Simulation summary

crystal, space group, system, functional, remark, volume [Å³/atom], expt.
boron nitride, P-6m2, +1% [0001] uniaxial strain, SCAN+rVV10, -, 9, unstrained BN (F-43m): volume 5.91 Å³/atom (diffraction)
LaScNi2Ga2, P-3m1, -, MACE-MPA-0 (machine-learned potential), -, 19, -
Sc4PAs3, Cmmm, -3% uniaxial strain along [010], PBEsol, -, 19, -
Zr2Ti2Se7S, Cm, -, HSE06+D3(BJ), -, 22, -
CsCuTe, P-6m2, -, r2SCAN, -, 34, -
Al4N3P, Cm, -, PBEsol, -, 13, -
InGa3TeSeS2, Cm, -, r2SCAN+D3(BJ), -, 26, -
LiCd2GaS4, I-42m, under biaxial strain of -3% in the (001) plane, LDA, -, 21, -
NiPdZn2As2, P-4m2, +0.75% uniaxial strain along [100], BEEF-vdW, -, 17, -
stannite copper cadmium tin selenide, I-42m, +4.5% [001] uniaxial strain, PBEsol, -, 24, unstrained Cu2CdSnSe4 (I-42m): volume 24.26 Å³/atom (diffraction)
Ba2CrTaO6, Fm-3m, -, HSE06, not the ground state, 13, -
AgAuN4Te2, P-1, +1.5% [010] uniaxial strain, r2SCAN+D3(BJ), doubtful: the cell isn't fully relaxed, 26, -